Simulation summary

SevenNet-l3i5 (machine-learned potential) gives cubic MgBNi<sub>3</sub> (space group No. 221) a mean atomic volume of 11 A^3/atom.
MS2 gives Ni3AgCu2Sn2 (space group Pmm2) a density of states within about 0.2 eV of the Fermi energy of 0.567 states/eV per atom.
LDA predicts that monoclinic tantalum niobium oxide Ta<sub>3</sub>NbO<sub>10</sub> (space group No. 6) ((001)-plane biaxial strain: -0.8%) has a CBM effective mass of 0.49 m₀.
PBE gives orthorhombic potassium aluminum zirconium oxide KAlZr<sub>2</sub>O<sub>6</sub> (space group No. 38) a calculated minimum direct energy gap of 3.536 eV.
r2SCAN gives tetragonal CdSiBi<sub>2</sub> (space group No. 122) a mean atomic volume of 34 A^3/atom.
PBE gives CdZnIn4O8 (space group F-43m) a mean atomic volume of 14 A^3/atom.
r2SCAN predicts that Mg2CoGe2O7 (space group P-421m) has a magnetization M of 0.0 μB/atom.
r²SCAN+rVV10 gives hexagonal Ba<sub>3</sub>BPO<sub>3</sub> (space group No. 194) a shear modulus (VRH average) of 30.93 GPa, an E<sub>VRH</sub> of 77.18 GPa, a single-crystal elastic constant C11 of 121.2 GPa, a single-crystal elastic constant C12 of 39.43 GPa and a single-crystal elastic constant C13 of 26.75 GPa.
PBE+U predicts that monoclinic lithium nickel manganese oxide Li<sub>2</sub>Ni<sub>2</sub>MnO<sub>6</sub> (space group No. 5) has a magnetization M of 0.5 μB/atom.
PBE predicts that cubic potassium telluride K<sub>2</sub>Te (space group No. 225) (shear strain of +3.6% between the [001] and [110] directions) (remark: without LO-TO splitting) has a top zone-centre optical mode of 108 cm⁻¹.
r2SCAN gives CoV2 (space group Fm-3m) a mean atomic volume of 14 A^3/atom.
MACE-MPA-0 (machine-learned potential) gives monoclinic GeSiO<sub>4</sub> (space group No. 14) a mean atomic volume of 9 A^3/atom.
LAK gives monoclinic tin silicide SnSi<sub>11</sub> (space group No. 8) a harmonic average of the effective mass of holes over crystal directions of 0.329 m₀.
PET-OMAD-S (machine-learned potential) gives CuAu-ordered GaAlAs2 (space group P-4m2) a shear modulus (VRH average) of 36.66 GPa, an E<sub>VRH</sub> of 92.63 GPa, a Poisson's ratio (Voigt–Reuss–Hill average) of 0.264, a theoretical Vickers hardness (H<sub>v</sub>, empirical model) of 5.535 GPa, a polycrystalline longitudinal elastic wave velocity v<sub>l</sub> of 5.048 km s⁻¹ and a polycrystalline transverse sound velocity of 2.860 km s⁻¹.
MACE-MPA-0 (machine-learned potential) predicts that rhombohedral Pt-Au-Cd-Zn compound PtAu<sub>2</sub>CdZn<sub>4</sub> (space group No. 166) has an E<sub>f</sub> of -0.2 eV/atom.
In experiments on WO3 (P6/mmm), the band gap is 2.81 eV (nanostructure, UV-vis diffuse reflectance). GW (G₀W₀@PBE) gives hexagonal WO3 (space group P6/mmm) a calculated bandgap energy of 1.2 eV.